ZrVGe (I4/mmm): theory against experiment

Lattice constant a. Calculations give 3.735 Å with DFT-r2SCAN. Measurements give 3.754 Å (powder X-ray diffraction) and 3.75 Å.

Lattice constant c. Calculations give 14.52 Å with DFT-r2SCAN. In the lab it is 14.488 Å (powder X-ray diffraction).